DFT results

alpha-B6O by r2SCAN+rVV10 => bulk modulus K 238 GPa; vs experimental value: bulk modulus = 230 GPa (polycrystal)
Li8Tc6O25 in P1, No. 1 by r2SCAN meta-GGA => computed min. direct gap 1.97 eV
WNi2Os in Pmmn, No. 59 by r2SCAN meta-GGA => volumetric mass density 16.16 g/cc, energy above the convex hull of competing phases 45 meV/atom, atomisation energy per atom 6.36 eV per atom, N(EF) 0.78 per eV per atom
Bi4Te2O9Br2 in P4mm by r2SCAN+rVV10 => net magnetization 0.00 μB/atom
Na6UMg2P in Pmmn, No. 59 by r2SCAN meta-GGA => volumetric mass density 2.29 g/cc, energy above the convex hull of competing phases 108 meV/atom, atomisation energy per atom 2.03 eV per atom, N(EF) 0.53 per eV per atom
α-Fe2O3 by r2SCAN meta-GGA => volumetric mass density 5.13 g/cc, atomisation energy per atom 5.10 eV per atom; vs experimental value: density = 5.24 g/cm³ (hexagonal), cohesive energy = 2404.3 kJ/mol (298 K)
ordered FeGa0.5Al1.5 in P4mm, No. 99, ISPIN = 1 by r2SCAN meta-GGA => computed min. direct gap 0.34 eV
K4P2O7 in R3m, No. 160 by r2SCAN meta-GGA => E_f -2.36 eV per atom; vs experimental value: K4P2O7 (phase not stated): formation enthalpy = -3202 kJ/mol, or -2.553 eV/atom
GaSbO4 in P2_1/c, No. 14 by r2SCAN meta-GGA => net magnetization 0.00 μB/atom
MgAlVO4 in P41 by r2SCAN+U => E_f -3.01 eV per atom
Rb2CuMgF6 in Pmmm by a test of r2SCAN's magnetic order (no splitting calculated) => average altermagnetic splitting ⟨ΔE⟩ from HSE06 0.000 eV
LiRhTiO4 in Imma, No. 74 by r2SCAN meta-GGA => volumetric mass density 4.98 g/cc, energy above the convex hull of competing phases -3 meV/atom, atomisation energy per atom 5.56 eV per atom; vs experimental value: LiRhTiO4 (spinel, Fd-3m): density = 4.94 g/cm³ (X-ray)